chalcopyrite cadmium germanium arsenide (110) surface (space group I4̄2d), thickness t = 4.2 Å
functional: HSE06+D3(BJ)
EA: 4.16 eV

thorium(IV) chloride (space group I4₁/amd)
functional: r²SCAN+rVV10
calculated bandgap: 4.20 eV

InGaAsSb (space group P3m1), neutral antisite antimony on the gallium sublattice (Sb_Ga), 36-atom simulation cell
functional: HSE03
remark: doubtful: the run may have ended in a false, metastable or unconverged electronic or spin state
M_tot per cell: 0.093 μ_B
highest spin moment of any atom: 0.002 μ_B

Zn₅SeTe₄ (100) surface (space group I4̄), thickness t = 14.2 Å
functional: HSE06@PBE
calculated bandgap: 2.05 eV

In₂AlAsSb₂ (space group P3m1), substitutional magnesium on the indium site (Mg_In) (next to 1 As and 3 Sb), biaxially strained by +2% in the ordered crystal's own (0001) plane, 1 out of 8
functional: DFT-PBEsol
energy of substitution: 0.14 eV

iron molybdenum silicide (FeMoSi₂) (space group P2₁), (001) face, thickness t = 4.7 Å
functional: DFT-PBEsol
average nearest-neighbor distance: 2.385 Å
film thickness (nucleus to nucleus): 3.277 Å
minimum atomic pair distance r_min: 2.339 Å

indium gallium aluminum phosphide (InGaAl₂P₄) (space group Cm), (010) face, thickness t = 7.9 Å
functional: DFT-PBE
calculated lowest direct bandgap: 1.672 eV

AlSb (space group F-43m)
functional: DFT-PBE
formation energy from the elements: -0.17 eV atom⁻¹
observed: formation enthalpy -50.4 kJ/mol

hafnium tantalum niobium nitride (HfTaNb₄N₆) (space group Pm), substitutional oxygen on the nitrogen site (O_N) (next to 1 Hf, 3 Nb and 2 Ta), sublattice concentration 1/12
functional: MACE-MPA-0 (machine-learned potential)
energy of substitution: -0.75 eV

In4GaP5 (space group Cm), neutral In interstitial, 30-atom cell, from the pure elements
functional: r²SCAN+D4
remark: doubtful: it includes the strain energy of another functional's geometry
E_f: 2.98 eV

indium gallium arsenide (InGaAs₂) (space group P3m1), neutral antisite indium on the arsenic sublattice (In_As) (next to 3 Ga and 1 In), 36-atom simulation cell
functional: PBE+D3
remark: doubtful
M_tot per cell: 0.004 μ_B

Ti-W-Al compound TiWAl₆ (space group C2/m), neutral hydrogen in an interstitial position (Hᵢ), 24-atom simulation cell
functional: DFT-r2SCAN
average DOS within approximately ±0.4 eV of the Fermi level: 0.264 states/eV per atom

Lu-Al compound LuAl₃ (space group P6₃/mmc)
functional: DFT-r2SCAN
formation energy from the elements: -0.43 eV atom⁻¹

Ta-V-Ru compound TaVRu₂ (space group P4/mmm)
functional: DFT-PBEsol
volume per atom: 14.3 Å³ per atom

zinc-blende gallium(III) arsenide (110) surface, thickness t = 10.2 Å
functional: DFT-PBE
EA: 4.08 eV
observed: electron affinity 4.07 eV (single crystal, (110) face, photoelectric threshold minus gap)

Cs₂SnBrI₅ (space group I4mm), neutral native tin interstitial (Snᵢ), 36-atom simulation cell
functional: DFT-PBEsol
calculated largest spacing between adjacent energy levels near the Fermi level: 0.655 eV
calculated energy separation between the highest filled and lowest empty states: 0.000 eV
observed: Cs2SnBrI5 (alloy, Fm-3m): optical gap 1.38 eV (film, UV-vis-NIR absorption edge)